Computed values

| Crystal | Space group | System | Theory | Result | observed |
|---|---|---|---|---|---|
| Ag₆Sn₆WSb₃Te₁₆ | R3̄m, No. 166 | - | DFT (r2SCAN) | volume 28.6 Å³ per atom | - |
| (213)-oriented Tl₅Te₃ surface | I4/mcm, No. 140 | - | r²SCAN+rVV10 | surface energy 0.40 J/m² | - |
| LaFe₂Ge₂ | I4/mmm, No. 139 | - | DFT (r2SCAN) | energy of formation -0.44 eV per atom | - |
| Cu₉Al | Pmma, No. 51 | - | DFT (r2SCAN) | density 8.49 g/cm³; energy above competing phases 23 meV/atom; cohesive energy 3.92 eV/atom; states at Fermi level 0.26 per eV per atom | - |
| AgCuO₂ | C2/m, No. 12 | neutral missing O atom | DFT (r2SCAN) | change of the net moment by a vacancy 0.00 μB | - |
| Ra₂Zr₆N₉ | P2₁/c, No. 14 | - | DFT (r2SCAN) | net moment 0.00 μB per atom | - |
| Rb5Ag42 | Cmmm | - | r²SCAN+rVV10 | mean surface energy of the equilibrium shape 0.25 J/m²; share of the equilibrium shape on its main form of face 77 %; flatness of the equilibrium shape 6.42; elongation of the equilibrium shape 1.03; sphericity of the equilibrium shape 0.54; formation energy of a 5 nm particle 0.122 eV per atom | - |
| boron arsenide | P6₃mc, No. 186 | - | HSE06+D3 | volume 13.2 Å³ per atom | BAs (F-43m): volume 13.63 Å³/atom (diffraction) |
| (112̄0)-oriented SrPtSb-type BaPtAs surface | - | - | DFT (r2SCAN) | surface energy 0.78 J/m² | - |
| ordered Hg₀.₅Cd₀.₅P₂ | P2₁/c, No. 14 | - | r²SCAN+rVV10 | shear modulus 29 GPa; Young's modulus 75 GPa | - |
| Na₂W₆N₉ | P6̄2m, No. 189 | - | DFT (r2SCAN) | density 11.08 g/cm³; energy above competing phases -15 meV/atom; cohesive energy 6.04 eV/atom; states at Fermi level 0.14 per eV per atom | - |
| LiTi2Ta2N5 | R-3m | - | DFT (r2SCAN) | net moment 0.00 μB per atom | - |